Simulation summary

an isolated pair of neutral Na and Se atoms (lowest electronic state found, head-on collision, by centre-of-mass energy) was studied in scalar-relativistic LDA (remark: not checked against measurements), where its distance of closest approach (at 1000 eV) equals 0.4529 Å and its distance of closest approach (at 3000 eV) equals 0.2987 Å. V3PN (Cmcm) was studied in DFT (PBEsol) (remark: not checked against measurements; the phonons aren't converged), where its electron-phonon coupling constant λ equals 1.30, its transport electron-phonon coupling constant λ_tr (along a) equals 1.27, its transport electron-phonon coupling constant λ_tr (along b) equals 1.06, its transport electron-phonon coupling constant λ_tr (along c) equals 1.19 and its logarithmic average phonon energy ω_log equals 14.6 meV. In experiments on it, the electron–phonon coupling constant is 0.55 (polycrystal, by McMillan's formula, McMillan formula from Tc and Debye temperature). the Si(CH₃)₂/Ru(0001) adsorption system was studied in rev-vdW-DF2, where its shortest bond from adsorbate Si to surface Ru equals 2.41 Å, its longest C-H bond length within the adsorbate equals 1.13 Å and its longest C-Si bond length within the adsorbate equals 1.93 Å. Within PBE0-D3(BJ)//ωB97X-D3(BJ), the gas-phase silylation B(CH3)3 + Si2H6 → CH3B(CH3)SiH3 + SiH3CH3 (remark: not checked against measurements) is found to have a reaction enthalpy at 298 K of 32.9 kJ/mol. a free-standing (100) slab of antipolar orthorhombic (Pbca) HfO₂ with 8 cation layers (indexed on a 10.0 × 5.2 × 5.0 Å cell, bare) was studied in r²SCAN+rVV10 (remark: not checked against measurements), where its spacing between cation layers 1 and 2 (counted from the surface, mean of both faces) equals 2.249 Å, its spacing between cation layers 2 and 3 (counted from the surface, mean of both faces) equals 2.693 Å, its spacing between cation layers 3 and 4 (counted from the surface, mean of both faces) equals 2.300 Å and its spacing between cation layers 4 and 5 (counted from the surface, mean of both faces) equals 2.690 Å. Within harmonic transition-state theory on rev-vdW-DF2, COOH* → COH* + O* on Rh(211) (remark: this method missed its lab check on barriers) is found to have a log10 of the forward rate constant in s⁻¹ (200 °C) of -1.2, a log10 of the forward rate constant in s⁻¹ (300 °C) of 1.2, a log10 of the forward rate constant in s⁻¹ (400 °C) of 2.9 and a log10 of the backward rate constant in s⁻¹ (300 °C, per site at unit coverages) of 0.6. TiO₂ (brookite, 1 Ge in place of Ti per 16 f.u. cell) (stress-free) was studied in DFT-LDA (remark: the same calculation in r2SCAN+rVV10 missed its lab check; these methods wrongly put other TiO2 phases below rutile; the brookite cell's phonons weren't tested), where its energy relative to the rutile phase equals -20.8 meV per formula unit. Within scalar-relativistic LDA, an isolated neutral S–Ta atom pair (lowest electronic state found, relative to the separate atoms) (remark: not checked against measurements; lacks spin-orbit coupling, which matters here) is found to have an interaction energy (0.9 Å apart) of 193.1 eV, an interaction energy (1 Å apart) of 120.0 eV, an interaction energy (1.1 Å apart) of 75.10 eV, an interaction energy (1.2 Å apart) of 46.82 eV, an interaction energy (1.3 Å apart) of 28.42 eV and an interaction energy (1.4 Å apart) of 15.30 eV. the gas-phase dissociative ionization e⁻ + InMe2(SiH3) → InMe(SiH3)⁺ + CH3 + 2 e⁻ was studied in PBE0-D3(BJ)//ωB97X-D3(BJ) (remark: not checked against measurements), where its thermochemical threshold energy at 0 K equals 8.48 eV. Within LAK + Boltzmann transport with a constant mean free path, β1-AlCu₃ (Fm3̄m, no. 225) (r2SCAN structure) (remark: the same calculation in r2SCAN missed its lab check; the lattice has imaginary phonons at 295 K in one or more functionals) is found to have an apparent carrier density from the size of the mean Hall coefficient at 295 K of 12.3 ×10²² cm⁻³ and a Hall mobility at 295 K per nm of mean free path of 0.707 cm²/(V s). A Si atom (bonded to 2 O at 1.59 to 1.62 Å and 2 N at 1.77 Å; 1.6 Å into the amorphous SiO2 from the interface at the Si face (0001) of 4H-SiC) in a stack of nitrided SiO₂ film on the polar 4H-SiC surfaces was studied in HSE06 ΔSCF (remark: atoms' shifts narrowly missed their lab check; one small model of the interface; the frozen core made Si's shifts 12% too large in test molecules; includes this model's interface dipole), where its core-level Si 2p binding-energy shift (relative to the mean line inside the 4H-SiC) equals 1.77 eV. the aqueous half-reaction [MoCl5(H2O)] + e⁻ ⇌ [MoCl5(H2O)]⁻ was studied in LC-ωPBE-D3(BJ)/SMD//B3LYP-D4 with no outer waters and a literature proton hydration energy (remark: the same calculation in ωB97M-V/SMD missed its lab check; the method's mean absolute error on like measurements is 0.44 V), where its standard reduction potential vs SHE equals 2.02 V.